Computed values

According to GGA-PBEsol, MnFe$_{3}$ (space group Pmm2) ((010) in-plane biaxial strain of +1.6%) has a mean atomic volume of 10.2 Å3/atom.

At the PET-OMAD-S+D3(BJ) (machine-learned potential) level, SeS$_{2}$ (space group C2) (ordered C2 structure with 33% unlike-atom pairs) (remark: doubtful: it relaxed to a cell whose proportions differ from the given one's by over 8%) shows a mean atomic volume of 20.8 Å3/atom.

At the GGA-PBE level, Al3Ta3N8 (space group P-6) shows a mean atomic volume of 14.2 Å3/atom.

According to GGA-PBE, 2H-SiC ((0001) in-plane biaxial strain of -0.75%) has a mean atomic volume of 10.4 Å3/atom. Experiment gives unstrained SiC (P63mc) a volume of 10.34 Å³/atom (diffraction).

According to GGA-PBEsol, Ca3Au8 (space group Im-3m) (at 3 GPa) has a mean atomic volume of 21.0 Å3/atom.

According to RPBE, B1 NbC has a mean atomic volume of 11.4 Å3/atom. Measurements on it find a volume of 11.16 Å³/atom (diffraction).

According to GGA-PBE, ordered CdW$_{0.5}$Mo$_{0.5}$O$_{4}$ (space group P2) (ε_[001] = -2.4%, uniaxial) has a mean atomic volume of 13.0 Å3/atom.

At the GGA-PBE level, SnWO$_{5}$ (space group Pmn2$_{1}$) shows a mean atomic volume of 14.7 Å3/atom.